First-principles data

In experiments on CuGaS0.5Se1.5 (alloy, I-42d) at ambient pressure, the optical gap is 1.67 eV (absorption).
Q: What does evGW0@r²SCAN give for Cu2Ga2Se3S (C2) (at 2 GPa)?
A: The calculated bandgap is 1.3 eV.

Q: What does PBEsol give for ordered CaTe0.25Se0.75 (Pm-3m)?
A: The calculated bandgap is 1.7 eV.

Task: estimate the r²SCAN result for LaAuGaAl2 (Imm2).
Answer: calculated bandgap 0.0 eV

Q: What does HSE06 give for SnGe (P63mc)?
A: The calculated bandgap is 0.0 eV.

Task: estimate the PBEsol result for MgAg2Al2 (C2/m) (at 3 GPa).
Answer: calculated bandgap 0.0 eV

Task: estimate the HSE03 result for Sn3Si6C (Imm2).
Answer: calculated bandgap 0.0 eV

Q: What does rVV10 give for Te2Se (P6_3mc) (at p = 3 GPa) (remark: doubtful: the gap is so narrow that the bands may be crossed or inverted)?
A: The calculated bandgap is 0.1 eV.

Task: estimate the PBEsol result for Mg3Ta2NbN6 (C2/m).
Answer: calculated bandgap 0.0 eV

Task: estimate the WC result for HfMo4 (R-3m).
Answer: calculated bandgap 0.0 eV

Task: estimate the LDA result for barium platinate (BaPtO3) (Cmcm).
Answer: calculated bandgap 0.6 eV

Q: What does r²SCAN+rVV10 give for Ti3S4Se2 (Cm)?
A: The calculated bandgap is 0.0 eV.

Task: estimate the BLYP result for CdPtSn2O6 (Cmmm) (uniaxial [001] strain of -0.75%).
Answer: calculated bandgap 0.0 eV

Q: What does PBEsol+DMFT give for LuCr2Si2 (I4/mmm)?
A: The calculated bandgap is 0.0 eV.

Measurements on FePd3 (Pm-3m) at ambient pressure find a band gap of 0 eV (a metal, no gap).
Task: estimate the PBEsol result for L12 FePd3 (Pm-3m) (at p = 5 GPa).
Answer: calculated bandgap 0.0 eV

Q: What does HISS give for Cd6HgSe3Te4 (R3m)?
A: The calculated bandgap is 1.1 eV.

Task: estimate the HSE06 result for Cs2ThI4Br2 (C2/m).
Answer: calculated bandgap 4.1 eV

Q: What does r²SCAN give for CsRbSn2O3 (R-3m) (at p = 3 GPa)?
A: The calculated bandgap is 1.1 eV.

Task: estimate the HSE06+D3(BJ) result for Sb2S2Te (R-3m).
Answer: calculated bandgap 1.2 eV

Experimentally, unstrained Ca3WO6 (P21/c) has a band gap of 3.6 eV (powder, diffuse reflectance).
Task: estimate the LDA result for tricalcium tungstate (Ca3WO6) (C2/m) (+3% axial strain along [100] at fixed cross-section).
Answer: calculated bandgap 3.0 eV

Q: What does HSE06 give for CdMnCr4Se8 (F-43m) (on the lattice of MgMnCr4Se8)?
A: The calculated bandgap is 1.2 eV.

Task: estimate the HSE06 result for ScInBiO2 (I4mm).
Answer: calculated bandgap 0.0 eV

Task: estimate the WC result for V6AlSn (Pm-3).
Answer: calculated bandgap 0.0 eV

Q: What does DD-r²SCANH give for Sc4SiO8 (C2/m)?
A: The calculated bandgap is 6.4 eV.

Q: What does r²SCAN+SOC give for Zr2GaP (Cmcm)?
A: The calculated bandgap is 0.0 eV.

When ZnAl2S4 (layered hexagonal) is measured, the band gap is 4.36 eV.
Q: What does HSE06 give for zinc thioaluminate (ZnAl2S4) (P-42m)?
A: The calculated bandgap is 4.1 eV.

Task: estimate the r²SCANh result for TeSe2 (C2/m) (uniaxial [001] strain of -1%).
Answer: calculated bandgap 0.8 eV

Q: What does evGW@r²SCAN give for In3Ga2P2Sb3 (C2) (-1.6% biaxial strain in the (010) plane)?
A: The calculated bandgap is 0.9 eV.

Q: What does GW (G0W0@r²SCAN) give for NbPtGa (F-43m)?
A: The calculated bandgap is 1.0 eV.

Q: What does HSEsol+SOC give for Ta2Sn (P6_3/mmc) (using the Ta2Al cell parameters)?
A: The calculated bandgap is 0.0 eV.

Task: estimate the r²SCAN result for PtCu (P4mm).
Answer: calculated bandgap 0.0 eV

Q: What does r²SCANh+SOC give for In2Ga2AlAs5 (I-4m2) ((001)-plane biaxial strain: +1.6%, cell clamped out of plane)?
A: The calculated bandgap is 0.9 eV.

Q: What does RS-DDH give for sodium hydride (NaH) (P6_3/mmc)?
A: The calculated bandgap is 4.7 eV.